* Cs2KInF4 (#8): HSE06 calculated energy gap 3.94 eV
* Li2PbF6 (P-31m): r2SCAN calculated energy gap 3.80 eV
* MoIr3Pt2 (C2/m): HSE06 calculated energy gap 0.00 eV
* SnGeS2Se2 (#8), +2% biaxial strain in the (100) plane, other dimensions held: r2SCAN+D3(BJ) calculated energy gap 0.79 eV
* β-tellurium trioxide: SG4 calculated energy gap 1.35 eV [experiment: band gap 3.25 eV (VF3-type rhombohedral (phase I, beta-TeO3), powder)]
* CuNbO3 (#12), +3% uniaxial strain along [100]: DD-r2SCANH calculated energy gap 2.53 eV [experiment: unstrained CuNbO3 (monoclinic, C2/m): band gap 2.0 eV]
* ZnBeSeTe (#156): PBE0 calculated energy gap 2.78 eV
* BaSrAu2O8 (#1): evGW0@PBEsol calculated energy gap 2.18 eV
* SnPbGe3Si (#8), Cm order with 57% unlike pairs: PBEsol (remark: doubtful: it relaxed to a cell whose proportions differ from the given one's by over 8%) calculated energy gap 0.00 eV
* 2H-zinc selenide, -2.25% uniaxial strain along [1-100]: evGW0@r2SCAN calculated energy gap 2.68 eV [experiment: unstrained ZnSe (wurtzite, P63mc): band gap 2.8 eV (300 K, direct)]
* CaMgGe (#189): PBEsol calculated energy gap 0.00 eV
* C4H12Br4FeP (#216), +2% biaxial strain in the (001) plane, other dimensions held: HSE06+D3 calculated energy gap 3.26 eV
* Si6H16O4P2 (P-1): rVV10 calculated energy gap 3.34 eV
* wurtzstannite Cu2HgGeS4, at 8 GPa: r2SCAN calculated energy gap 0.68 eV [experiment: Cu2HgGeS4 (high-temperature orthorhombic, Pmn21) at ambient pressure: band gap 1.6 eV]
* CdSn3S3Te (#160), on the lattice of CdZn3S3Te: HSE06 calculated energy gap 0.00 eV
* Hg2Cd3S3Se2 (#160): HSE06 calculated energy gap 0.95 eV
* TiMoReS6 (#156): r2SCAN calculated energy gap 0.00 eV
* Cd2HgO3 (Imm2): M05-2X calculated energy gap 3.08 eV
* VFeRhPt (#47): LDA (remark: doubtful) calculated energy gap 0.00 eV
* Mg4Sc2N (#139): HSE03 calculated energy gap 0.00 eV
* Y6ScInN8 (#10): HSE06 calculated energy gap 1.47 eV
* Ca2HfTiO6 (#87), +2.4% uniaxial strain along [100], other dimensions held: GW (G0W0@r2SCAN) calculated energy gap 4.77 eV
* B4BiAsSb2 (#38), -0.8% biaxial strain in the (001) plane: LDA calculated energy gap 0.45 eV
* MgScPt4Si2 (#38): MGGAC calculated energy gap 0.00 eV